Computed values

PBE+D3(BJ) predicts that ZrWS2Te2 in Pm, no. 6 (ε_[010] = +0.8%, uniaxial) has a cell length a of 6.152 Å, a cell length b of 3.430 Å, a unit-cell edge length c of 13.47 Å, a ρ_calc of 6.994 g/cm3, an avg. NN distance r_NN of 2.586 Å and a shortest Zr–X distance (X in the first shell) of 2.477 Å. GGA-PBEsol gives ordered Hf0.5Zr0.5O2 in I4_1/a, no. 88 a structural energy difference relative to the R-3m form of -24.39 meV atom⁻¹. PET-OMAD-S+D3(BJ) (machine-learned potential) gives GeSi2N4 in P2_1/m, no. 11 a heat of formation of -1.0 eV atom⁻¹. HSE predicts that SnRu2PbO6 in P4/mmm, no. 123 (remark: doubtful) has a largest atomic spin magnetic moment of 1.078 μ_B. HSE gives a sheet of HfZrSn2S8 an electron affinity χ of 5.1 eV. rigid-ion Morse (force field) predicts that ZnMg2O3 in P-3m1, no. 164 (-0.5% biaxial strain parallel to (11-20)) has a strain energy of 0.522 meV atom⁻¹ and a half-trace of the in-plane stress tensor (compression negative) of -1.802 GPa. r²SCAN predicts that ordered SnS0.5Te0.25Se0.25 in Pm, no. 6 (remark: doubtful: it includes the strain energy of another functional's geometry) has a heat of formation of -0.4 eV atom⁻¹. rigid-ion Morse (force field) predicts that ordered Sn0.25Si0.75O2 in P2/m, no. 10 (ε_[001] = -1.5%, uniaxial) has a strain energy of 2.140 meV atom⁻¹ and a uniaxial tensile stress (negative in compression) of -4.967 GPa. GGA-PBE predicts that TiAl3 in C2/m has a D(E) averaged from about 0.2 eV below to about 0.2 eV above E_F of 0.541 states/eV per atom. GGA-PBEsol predicts that CrFe2Al in Fm-3m (remark: doubtful) has a ρ_calc of 7.225 g/cm3, an avg. NN distance r_NN of 2.423 Å, a cell length a of 5.596 Å and a mean distance d_avg of the 8 nearest atoms from the Cr site of 2.423 Å. Experiment gives it a = 5.784 Å (powder, synchrotron XRD). GGA-PBE gives wurtzite CdS in P6_3mc, no. 186 a Voigt–Reuss–Hill shear modulus of 17.20 GPa, a Young's modulus E in the Hill approximation of 46.63 GPa, an elastic modulus C11 of 78.49 GPa, an elastic modulus C12 of 45.18 GPa and an elastic modulus C13 of 37.83 GPa. As measured, CdS (P63mc) has a shear modulus of 15 GPa (hexagonal, polycrystal, 293 K), a Young's modulus of 42 GPa, a C11 of 90.7 GPa, a C12 of 53.2 GPa and a C13 of 51 GPa. GGA-PBEsol gives a nanosheet of As2ScSbSe2Te4 (remark: doubtful) an electron affinity χ of 4.7 eV. PBE+D3(BJ) predicts that ordered AlSe0.75S0.25 in P3m1, no. 156 has a heat of formation of -0.7 eV atom⁻¹. rSCAN gives Co2OS in P-6m2, no. 187 (at a pressure of 10 GPa) an average v_F of 2.262 10⁵ m/s. GGA-PBEsol gives RuMo in P-6m2, no. 187 (-3.6% biaxial strain parallel to (0001)) a volume per atom of 14 Å3/atom. r²SCAN gives RuW in P4/mmm, no. 123 a volume per atom of 15 Å3/atom.